{"compound": "KLuW2O8 (potassium lutetium tungsten oxide)", "space_group": "C2/c", "method": "PBE0", "remark": "without LO-TO splitting", "highest-frequency Γ mode without LO–TO splitting [cm-1]": 968}
{"compound": "zero-dimensional perovskite PbCs4Br6", "method": "r²SCAN-L", "remark": "without LO-TO splitting", "highest-frequency Γ mode without LO–TO splitting [cm-1]": 121, "lab value": "PbCs4Br6 (R-3c): highest zone-centre phonon 126 cm⁻¹ (film, Raman spectroscopy)"}
{"compound": "Ti2InC", "space_group": "P63/mmc", "method": "revPBE+D3", "remark": "without LO-TO splitting", "highest-frequency Γ mode without LO–TO splitting [cm-1]": 662}
{"compound": "zinc blende InP", "space_group": "F-43m", "method": "r²SCANh", "remark": "without LO-TO splitting", "highest-frequency Γ mode without LO–TO splitting [cm-1]": 300, "lab value": "highest zone-centre phonon 302 cm⁻¹ (zinc blende, confocal micro-Raman)"}
{"compound": "K3YF6", "space_group": "P21/c", "method": "PBEsol, harmonic, on the crystal relaxed again in that", "remark": "without LO-TO splitting", "highest-frequency Γ mode without LO–TO splitting [cm-1]": 459}
{"compound": "rock-salt PbSe", "space_group": "Fm-3m", "method": "r²SCAN0", "remark": "negative for an imaginary frequency, though too near zero to be told from a real one; without LO-TO splitting", "highest-frequency Γ mode without LO–TO splitting [cm-1]": -11, "lab value": "zone-centre TO phonon 44 cm⁻¹ (NaCl type, 77 K)"}
{"compound": "NaCl-type NaBr", "method": "vdW-DF-cx", "remark": "without LO-TO splitting", "highest-frequency Γ mode without LO–TO splitting [cm-1]": 140, "lab value": "NaBr (Fm-3m): highest zone-centre phonon 135 cm⁻¹ (film, far-infrared transmission)"}
{"compound": "CdO (cadmium oxide)", "space_group": "Fm-3m", "method": "PET-MAD, harmonic, on a structure that the potential relaxed and DFT didn't", "remark": "without LO-TO splitting", "highest-frequency Γ mode without LO–TO splitting [cm-1]": 273, "lab value": "highest zone-centre phonon 262 cm⁻¹ (rocksalt, infrared measurements)"}
{"compound": "tetragonal MoSrO4", "method": "HSE", "remark": "without LO-TO splitting", "highest-frequency Γ mode without LO–TO splitting [cm-1]": 933, "lab value": "highest zone-centre phonon 886 cm⁻¹ (powder, FT-Raman)"}
{"compound": "rock salt RbCl", "space_group": "Fm-3m", "method": "r²SCAN+D4", "remark": "without LO-TO splitting", "highest-frequency Γ mode without LO–TO splitting [cm-1]": 121, "lab value": "RbCl (Fm-3m): highest zone-centre phonon 118 cm⁻¹ (film, far-infrared transmission)"}
{"compound": "zircon VLuO4", "method": "r²SCAN, harmonic", "remark": "without LO-TO splitting", "highest-frequency Γ mode without LO–TO splitting [cm-1]": 922, "lab value": "highest zone-centre phonon 899 cm⁻¹ (Raman)"}
{"compound": "CdI2-type ZrSe2", "method": "PET-OMat, harmonic, on a structure that the potential relaxed and DFT didn't", "remark": "without LO-TO splitting", "highest-frequency Γ mode without LO–TO splitting [cm-1]": 241}